As measured, unstrained Pt3Te4 (R-3m) has a = 3.987, c = 35.361 Å (powder X-ray diffraction). PBE+D3(BJ) predicts that mitrofanovite Pt₃Te₄ (No. 166) ((0001) in-plane biaxial strain of +0.8%) has a lattice parameter a of 4.037 Å, a c of 34.51 Å, a crystal density of 11.21 g/cm³, a mean distance to the closest neighbouring atom of 2.657 Å, a minimum first-shell distance around Te of 2.624 Å and a maximum first-shell bond length around tellurium of 2.701 Å. GGA-PBEsol gives a nanosheet of BiSb₃Se₄Te₂ a lattice parameter a of 4.104 Å, a unit cell dimension b of 7.122 Å, a mean distance to the closest neighbouring atom of 2.838 Å and a thickness t measured between outermost atomic centres of 7.178 Å. GGA-PBE gives AgCd (No. 187) a lattice parameter a of 3.082 Å, a c of 4.763 Å, a crystal density of 9.338 g/cm³ and a mean distance to the closest neighbouring atom of 2.973 Å. GGA-PBE predicts that LuCoMnO₄ (No. 160) ((0001) in-plane biaxial strain of -1.5%) has a lattice parameter a of 3.397 Å, a c of 25.15 Å, a crystal density of 6.992 g/cm³, a mean distance to the closest neighbouring atom of 1.986 Å, a minimum first-shell distance around O of 1.928 Å and a maximum first-shell bond length around oxygen of 2.019 Å. GGA-PBEsol gives PbSi₂Ge₃ (No. 8) ((100) in-plane biaxial strain of +0.75%) a lattice parameter a of 17.85 Å, a unit cell dimension b of 4.084 Å, a c of 8.287 Å, a crystal density of 5.448 g/cm³, a mean distance to the closest neighbouring atom of 2.450 Å and a minimum first-shell distance around Pb of 2.636 Å. Experimentally, PbTiO3 (P4mm) has a = 3.901, c = 4.15 Å (300 K, synchrotron powder XRD) and a density of 7.82 g/cm³ (macedonite, tetragonal perovskite). DFT-LDA predicts that PbTiO3 (P4mm) has a lattice parameter a of 3.865 Å, a c of 4.030 Å, a crystal density of 8.358 g/cm³ and a mean distance to the closest neighbouring atom of 2.001 Å. GGA-PBEsol gives Li2GeMoS6 (R3) a lattice parameter a of 6.144 Å, a c of 17.16 Å, a crystal density of 3.328 g/cm³ and a mean distance to the closest neighbouring atom of 2.314 Å. GGA-PBEsol gives a nanosheet of In₂PBr a lattice parameter a of 3.803 Å, a unit cell dimension b of 5.471 Å, a mean distance to the closest neighbouring atom of 2.648 Å, a thickness t measured between outermost atomic centres of 9.394 Å, a minimum first-shell distance around P of 2.557 Å and a maximum first-shell bond length around phosphorus of 2.814 Å. GGA-PBEsol gives Cd₂HgZnS₄ (No. 8) a lattice parameter a of 25.76 Å, a unit cell dimension b of 3.814 Å, a c of 7.127 Å, a crystal density of 5.872 g/cm³, a mean distance to the closest neighbouring atom of 2.419 Å and a lattice parameter β (conventional cell) of 90.21 deg. GGA-PBE gives HfWO₅ (No. 107) (at 6 GPa) a lattice parameter a of 5.298 Å, a c of 9.322 Å, a crystal density of 5.614 g/cm³, a mean distance to the closest neighbouring atom of 1.856 Å, a minimum first-shell distance around Hf of 1.950 Å and a maximum first-shell bond length around hafnium of 1.996 Å. As measured, unstrained MgF2 (P42/mnm) has a density of 3.18 g/cm³ (Irtran 1). As measured, unstrained MgF2 (tetragonal, P42/mnm) has a = 4.623, c = 3.052 Å (298 K). GGA-PBE predicts that rutile magnesium fluoride (No. 136) ((001) in-plane biaxial strain of -1%) has a lattice parameter a of 4.637 Å, a c of 3.104 Å, a crystal density of 3.100 g/cm³, a mean distance to the closest neighbouring atom of 1.990 Å, a minimum first-shell distance around Mg of 1.990 Å and a maximum first-shell bond length around magnesium of 2.017 Å. GGA-PBE predicts that LiLaTi₂O₆ (No. 121) has a lattice parameter a of 5.428 Å, a c of 7.814 Å, a crystal density of 4.869 g/cm³, a mean distance to the closest neighbouring atom of 2.059 Å, a minimum first-shell distance around Li of 2.420 Å and a maximum first-shell bond length around lithium of 2.714 Å.